Computed values

Calculations on NaBr in P6$_{3}$/mmc, No. 194 (initial symmetry P-62m) with GGA-PBE yield a volume per atom of 28.2 Å3/atom. Experimentally, NaBr (Fm-3m) has a volume of 26.65 Å³/atom (305 K, diffraction).

Calculations on In2PN in R3m with GGA-PBE yield a formation energy of 0.10 eV per atom.

With MACE-MPA-0 (machine-learned potential), we obtain for SrSnTi$_{2}$O$_{6}$ in Amm2, No. 38 (remark: without LO-TO splitting) a highest-frequency Γ mode without LO–TO splitting of 687 cm-1.

With GGA-PBEsol, we obtain for CdHg$_{3}$S$_{3}$Te in Pmm2, No. 25 a volume per atom of 22.1 Å3/atom.

With GGA-PBE, we obtain for LiHNb$_{2}$O$_{6}$ in R3, No. 146 a density ρ of 4.833 g/cc, a ⟨d$_{NN}$⟩ of 1.749 Å, a unit cell dimension a of 4.897 Å, a lattice parameter c of 14.38 Å and a H-site bond length averaged over the 6 nearest neighbours of 2.189 Å.

Calculations on In4P3As in Amm2 (+4.5% shear strain between [100] and [001]) with GGA-PBE yield a ⟨d$_{NN}$⟩ of 2.581 Å, a minimum first-shell coordination distance d$_{min}$ of In of 2.572 Å and a maximum first-shell bond length around indium of 2.661 Å.

With GGA-PBE, we obtain for WNiSi in Amm2, No. 38 (shear strain of +4.5% between the [010] and [100] directions) a ⟨d$_{NN}$⟩ of 2.409 Å, a minimum first-shell coordination distance d$_{min}$ of W of 2.630 Å and a maximum first-shell bond length around tungsten of 3.006 Å.

With GGA-PBEsol, we obtain for Sc$_{2}$GaAl$_{2}$N$_{5}$ in R-3m, No. 166 (remark: without LO-TO splitting) a highest-frequency Γ mode without LO–TO splitting of 738 cm-1.

With GGA-PBEsol, we obtain for In$_{2}$B$_{3}$N$_{5}$ in C2, No. 5 (remark: doubtful) an electron band mass of 0.54 mₑ.

With PBE+D3(BJ), we obtain for HfSn$_{2}$S$_{3}$Se$_{3}$ in P3m1, No. 156 a volume per atom of 23.7 Å3/atom.

Calculations on half-Heusler TiNiSn in F-43m, No. 216 with GW (G₀W₀@PBEsol) yield a computed smallest direct gap of 1.645 eV.

Calculations on Ru$_{2}$Ni$_{2}$SiGe$_{3}$ in Pm, No. 6 with PET-OMat-S (machine-learned potential) (remark: without LO-TO splitting) yield a highest-frequency Γ mode without LO–TO splitting of 369 cm-1.

With GGA-PBEsol, we obtain for LiAsO3 in R-3c (+1% biaxial strain in the (0001) plane) a unit cell dimension a of 5.167 Å, a lattice parameter c of 14.53 Å, a density ρ of 3.853 g/cc, a ⟨d$_{NN}$⟩ of 1.759 Å, a minimum first-shell coordination distance d$_{min}$ of Li of 2.128 Å and a maximum first-shell bond length around lithium of 2.128 Å. Experiment gives unstrained LiAsO3 (C2/c) a density of 3.66 g/cm³ (single crystal, pycnometry).

Calculations on a 2D slab of WS$_{2}$ (lattice parameters set to WSe$_{2}$ values) with r²SCAN (remark: without LO-TO splitting) yield a highest-frequency Γ mode without LO–TO splitting of 414 cm-1.

With r²SCAN, we obtain for Cu$_{2}$Si in P6$_{3}$/mmc, No. 194 (external pressure of 6 GPa) a unit cell dimension a of 4.013 Å, a lattice parameter c of 5.080 Å, a density ρ of 7.273 g/cc, a ⟨d$_{NN}$⟩ of 2.391 Å and an average Cu-site bond length (first coordination sphere) of 2.587 Å.

Calculations on TiSiC2 in R3m (+0.8% uniaxial strain along [0001]) with GGA-PBE yield a volume per atom of 11.9 Å3/atom.

Calculations on a 2D slab of Li$_{4}$OI$_{2}$ (in-plane strain: +1.5%, biaxial) with GGA-PBEsol yield a computed E$_{gap}$ of 4.33 eV.

With DFT-LDA, we obtain for tetragonal WSi2 in I4/mmm (-3.6% uniaxial strain along [001]) a lowest zone-centre optic mode frequency (negative when imaginary) of 264.4 cm-1.

Calculations on K$_{2}$PbSnF$_{6}$ in P4/mmm, No. 123 with r²SCAN yield a unit cell dimension a of 4.729 Å, a lattice parameter c of 9.428 Å, a density ρ of 4.081 g/cc and a ⟨d$_{NN}$⟩ of 2.528 Å.

Calculations on Sn$_{2}$FeNbO$_{6}$ in Pmm2, No. 25 with r²SCAN yield a maximum local spin moment of 4.031 μ_B.

With r²SCAN, we obtain for Rb$_{2}$PbSeSO$_{6}$ in R-3m, No. 166 (remark: doubtful) a m$_{h}$* (harmonic average over directions) of 7.400 mₑ.

Calculations on 1T-SnSSe (uniaxial strain ∥ [11-20]: +2.4%) with PBE+D3(BJ) yield an electron band mass of 0.32 mₑ.

Calculations on inverse Heusler Fe$_{2}$NiSi (external pressure of 5 GPa) with MS2 yield a magnetization M of 1.25 μB/atom. Measurements on Fe2NiSi (inverse Heusler, Hg2CuTi type, F-43m) at ambient pressure find a saturation moment per atom of 1.025 μB (SQUID magnetometry).

With GGA-PBE, we obtain for YLaCl$_{6}$ in P-6, No. 174 (ε$_{biax}$ = +3% in the (0001) plane) a total energy per atom referenced to zero strain of 3.944 meV per atom and a mean in-plane stress σ$_{∥}$ (positive = tensile) of 0.744 GPa.

Calculations on LiGaGe in P6$_{3}$mc, No. 186 (ε$_{biax}$ = -2% in the (0001) plane) with AM05 yield a volume per atom of 16.6 Å3/atom. Experimentally, unstrained LiGaGe (P63mc) has a volume of 17.07 Å³/atom (diffraction).

Calculations on SbO$_{2}$ in Fm-3m, No. 225 with GGA-PBE yield a N(E) within ~0.2 eV of E$_{F}$ of 0.496 states/eV per atom and a Fermi-surface average of v$_{F}$ of 3.657 10⁵ m/s.

With rigid-ion Morse (force field), we obtain for cubic BaTiO3 in Pm-3m (+0.8% biaxial strain in the (001) plane) a volume per atom of 12.9 Å3/atom. Measurements on unstrained BaTiO3 (Pm-3m) find a volume of 12.86 Å³/atom (diffraction).

With GGA-PBEsol, we obtain for ordered Sc$_{0.6}$Ga$_{0.4}$N in C2/m, No. 12 (-2.25% (100) biaxial strain, out-of-plane dimension fixed) a m$_{h}$* (harmonic average over directions) of 0.453 mₑ, a total energy per atom referenced to zero strain of 18.56 meV per atom and a mean in-plane stress σ$_{∥}$ (positive = tensile) of -12.94 GPa.

Calculations on Ti3VO8 in C2/m (-1.5% biaxial strain in the (100) plane) with GGA-PBEsol yield a unit cell dimension a of 9.331 Å, a length of lattice vector b of 5.739 Å, a lattice parameter c of 4.509 Å, a density ρ of 4.436 g/cc, a ⟨d$_{NN}$⟩ of 1.912 Å and a minimum first-shell coordination distance d$_{min}$ of Ti of 1.918 Å.

Calculations on Pb$_{2}$PH in P3m1, No. 156 with vdW-DF-cx yield a volume per atom of 23.6 Å3/atom.

Calculations on Ga$_{3}$Sb$_{2}$P$_{5}$ in R3m, No. 160 with GGA-PBEsol yield a computed smallest direct gap of 0.527 eV.

Calculations on CoPt$_{7}$Ni$_{6}$ in C2/m, No. 12 with EAM (force field) (remark: without LO-TO splitting) yield a highest-frequency Γ mode without LO–TO splitting of 245 cm-1.